Computed values

r²SCAN+D4 run on LuSBr (Pmmn, No. 59) finished: heat of formation = -2.24 eV atom⁻¹
DFT-r2SCAN run on Na2TaSbO6 (P21/m, No. 11) finished: high-frequency relative permittivity = 4.12, wavenumber of the lowest optical phonon at the Γ point = 87 cm-1, max. Gamma-point phonon frequency (incl. LO/TO splitting) = 920 cm-1, mean infrared-active phonon frequency = 138 cm-1
DFT-PBEsol run on CaSnAs (calcium tin arsenide) (P4/nmm, No. 129) finished: square-wire resistivity ρ (w = 8 nm, T = 300 K) = 45.8 μΩ·cm
PBEsol, at 300 K with vibrations run on CaScTcH6 (calcium scandium technetium hydride) (F-43m, No. 216) finished: mean atomic volume at T = 300 K from the PBEsol functional with lattice vibrations = 9.33 Å^3/atom
DFT-r2SCAN run on KCu4Se3 (potassium copper selenide) (P4/mmm, No. 123) finished: unscreened plasma frequency ω_p from the r²SCAN functional = 2.26 eV, ρ(300 K) for 8 nm × 8 nm wire from r2SCAN = 89.2 μΩ·cm, phonon-limited electrical resistivity at 77 K from the Ziman formula = 18.38 μΩ·cm, temperature coefficient of the phonon-limited resistivity at 300 K in r2SCAN = 0.343 % per K, Drude mean free time of electrons at 300 K from the r2SCAN functional = 11.3 fs, ρ_max/ρ_min over crystal directions in r2SCAN = 4.47
DFT-r2SCAN run on RbGeF3 (Amm2, No. 38) finished: high-frequency relative permittivity = 2.49, wavenumber of the lowest optical phonon at the Γ point = -208 cm-1, max. Gamma-point phonon frequency (incl. LO/TO splitting) = 560 cm-1
DFT-r2SCAN run on Li-Ni-Sn compound LiNi4Sn5 (P-6m2, No. 187) finished: electrical resistivity due to phonon scattering at 300 K along the least resistive direction = 7.51 μΩ·cm, electrical resistivity anisotropy ratio (max/min) = 15.35, electrical resistivity due to phonon scattering at 77 K, calculated with Ziman's formula and the r2SCAN functional = 1.97 μΩ·cm, temperature coefficient of the phonon-limited resistivity at 300 K in r2SCAN = 0.354 % per K, Drude mean free time of electrons at 300 K from the r2SCAN functional = 14.9 fs, unscreened plasma frequency ω_p from the r²SCAN functional = 5.49 eV
r²SCAN+D4 run on BiAuO2 (bismuth gold oxide) (C2/c, No. 15) finished: static dielectric constant κ = 12.9
DFT-r2SCAN run on ordered Ta0.5Nb0.5Tc (Fm-3m, No. 225) finished: ρ(300 K) for 8 nm × 8 nm wire from r2SCAN = 21.3 μΩ·cm
DFT-r2SCAN run on CaWN3 (calcium tungsten nitride) (C2/m, No. 12) finished: heat of formation = -0.80 eV atom⁻¹
r²SCAN, of the electrons alone, at long wavelengths run on CuBe4As3 (copper beryllium arsenide) (Ibca, No. 73) finished: n = 3.345, Δn = 0.017
DFT-r2SCAN run on palmierite-type Ba3V2O8 (remark: without LO-TO splitting) finished: ω_max(Γ) = 872 cm-1
rev-vdW-DF2 run on Cs2AuCl6 (cesium gold chloride) (Cmmm, No. 65) finished: mean atomic volume = 32.3 Å^3/atom
r²SCAN+rVV10 run on HgIn2NbF6 (mercury indium niobium fluoride) (R-3, No. 148) finished: mass per unit volume = 6.00 g/cm³, ΔE vs. competing phases = 55 meV atom⁻¹, cohesive energy = 4.19 eV atom⁻¹, electronic DOS g(E_F) = 0.17 per eV per atom
DFT-r2SCAN run on Sb2O3 (Pccn, No. 56) finished: mean atomic volume = 17.1 Å^3/atom [expt.: volume = 16.56 Å³/atom (diffraction)]
DFT-r2SCAN run on BaPdIn (P213) finished: heat of formation = -0.67 eV atom⁻¹
r²SCAN+rVV10, from the Fermi surface run on ZrIr3B4 (P63/m) finished: average plasma frequency = 3.07 eV
DFT-r2SCAN run on Th-Pd compound ThPd3 (I4/mmm, No. 139) finished: mass per unit volume = 12.27 g/cm³, cohesive energy = 5.44 eV atom⁻¹, electronic DOS g(E_F) = 0.274 per eV per atom
r²SCAN, for the best-conducting or the mean polarisation run on LiMg2Pt3Sb3 (Imm2) finished: E_pl of the lowest plasmon mode (best-conducting or average polarization) = 2.46 eV
r²SCAN+rVV10 run on CsVO3 (cesium vanadium oxide) (Pbcm, No. 57) finished: mean atomic volume = 18.6 Å^3/atom [expt.: volume = 19.11 Å³/atom (diffraction)]
r²SCAN+rVV10 run on NaCaSb (P-62m) finished: mass per unit volume = 3.59 g/cm³, ΔE vs. competing phases = -30 meV atom⁻¹, cohesive energy = 3.00 eV atom⁻¹
DFT-r2SCAN run on ordered CuTe0.5Se0.5 (P-4m2, No. 115) finished: heat of formation = -0.13 eV atom⁻¹
r²SCAN+rVV10 run on Rb2Tl2GeO4 (P21/c, No. 14) finished: mean atomic volume = 22.8 Å^3/atom
DFT-r2SCAN run on La4O2N2Se (R3m, No. 160) finished: mean atomic volume = 19.9 Å^3/atom
DFT-PBEsol run on LiNiAlSi (lithium nickel aluminum silicide) (F-43m, No. 216) finished: square-wire resistivity ρ (w = 8 nm, T = 300 K) = 32.0 μΩ·cm
an independent-particle absorption spectrum (r²SCAN+D4, shifted to HSE06's gap) run on POBr9 (P-1, No. 2) finished: IPA optical dielectric constant = 4.30, independent-particle birefringence Δn in the long-wavelength limit = 0.655, index of refraction n(λ → ∞) at the independent-particle level = 2.07, Abbe number = 8.5, calculated energy of the absorption threshold above the fundamental gap = 0.68 eV
vdW-DF3-opt2 run on YOBr (R-3m) finished: mass per unit volume = 4.93 g/cm³, ΔE vs. competing phases = 12 meV atom⁻¹
DFT-r2SCAN run on Na2Li2CaP2 (sodium lithium calcium phosphide) (R-3m, No. 166) finished: calculated minimum direct band gap = 1.88 eV
G₀W₀@r²SCAN (with r²SCAN's spin-orbit coupling added) run on Ra2ScSbO6 (Fm-3m, No. 225) finished: calculated spin-orbit-corrected G0W0 minimum direct gap = 5.59 eV, calculated E_g,dir − E_g (G0W0+SOC) = 0.00 eV
DFT-r2SCAN run on Sr2Ti2O5 (P4/mmm) finished: mass per unit volume = 4.90 g/cm³, ΔE vs. competing phases = 33 meV atom⁻¹, cohesive energy = 6.22 eV atom⁻¹, electronic DOS g(E_F) = 0.27 per eV per atom
a switching path (energies and Berry phases in r²SCAN+D4) run on TiO(OH)2 (Ima2, No. 46) finished: theoretical polarization switching field = 5.8 MV/cm
DFT-r2SCAN run on AgMoAsO6 (P3, No. 143) finished: mass per unit volume = 5.60 g/cm³, cohesive energy = 4.54 eV atom⁻¹